Within r2SCAN, Cd5S3SeTe (Imm2) (remark: without LO-TO splitting) is found to have a top optical phonon of 272 cm⁻¹. LaCuS₂ (P3m1, #156) (+1.5% shear, axes [0001] and [11̄00]) was studied in MACE-MPA-0 (machine-learned potential) (remark: without LO-TO splitting), where its top optical phonon equals 311 cm⁻¹. Within r2SCAN, LaScCu2O4 (P-3m1) (remark: without LO-TO splitting) is found to have a top optical phonon of 725 cm⁻¹. Within rVV10, CO₂ (R3̄m, #166) (at 1.5 GPa) (remark: without LO-TO splitting) is found to have a top optical phonon of 2250 cm⁻¹. In the lab, CO2 (alpha-CO2 (cubic), Pa-3) shows a highest zone-centre phonon of 2344 cm⁻¹ (film, 65 K, infrared transmission spectroscopy). FrBiN₂ (Fd3̄m, #227) (lattice fixed to that of FrNbN₂) was studied in r2SCAN (remark: without LO-TO splitting), where its top optical phonon equals 1138 cm⁻¹. Ba₂SrPbPt₂O₆ (Cm, #8) (+1.6% (010) biaxial strain) was studied in PBEsol (remark: without LO-TO splitting), where its top optical phonon equals 622 cm⁻¹. K₂TlVSe₄ (I4̄2m, #121) was studied in PET-OMat-S+D3(BJ) (machine-learned potential) (remark: without LO-TO splitting), where its top optical phonon equals 370 cm⁻¹. CsRbAuSb (P2₁/m, #11) (lattice fixed to that of CsRbAgSb) was studied in r2SCAN (remark: without LO-TO splitting), where its top optical phonon equals 171 cm⁻¹.